Simulation summary

At the HSE level, Cs2NaGaF6 (No. 225) shows a theoretical direct gap E_g,dir of 8.006 eV.
According to PBE0@PBE, LaHfNO2 (No. 51) (at 12 GPa) has a theoretical direct gap E_g,dir of 3.203 eV. Experimentally, LaHfNO2 (Pnma) at ambient pressure has a band gap of 3.35 eV.
According to r²SCAN, GaAlN2 (Cm) has a theoretical direct gap E_g,dir of 3.446 eV.
At the optB88-vdW level, orthorhombic SiS2 (Ibam) shows a theoretical direct gap E_g,dir of 2.915 eV.
At the GGA-PBE level, Zn4S3Se (R3m) shows a theoretical direct gap E_g,dir of 1.449 eV.
At the GGA-PBEsol level, GaAs (remark: doubtful: the gap is so narrow that the bands may be crossed or inverted) shows a theoretical direct gap E_g,dir of 0.082 eV. When it is measured, the band gap is 1.5 eV (zincblende).
According to r²SCAN, HfO2 (Pca21) (+1% uniaxial strain along [100]) has a theoretical direct gap E_g,dir of 5.090 eV. Measurements on unstrained HfO2 (monoclinic, P21/c) find a smallest direct gap of 5.61 eV (powder, 300 K, diffuse reflectance).
According to PBE0, ordered Hf0.25Zr0.75O2 (No. 47) has a theoretical direct gap E_g,dir of 5.772 eV.
At the GW (G0W0@PBE) level, rock-salt KH shows a theoretical direct gap E_g,dir of 6.111 eV.
At the GGA-PBE level, BaAl2TiO6 (No. 123) shows a theoretical direct gap E_g,dir of 0.832 eV.
According to DFT-LDA, ordered Sn0.5Ge0.5Se0.25Te0.75 (No. 6) (-2.25% axial strain along [100] at fixed cross-section) (remark: doubtful: the gap is so narrow that the bands may be crossed or inverted) has a theoretical direct gap E_g,dir of 0.306 eV.
At the HSE06@PBE level, AlBN2 (No. 115) ((100) in-plane biaxial strain of -2%) shows a theoretical direct gap E_g,dir of 4.201 eV.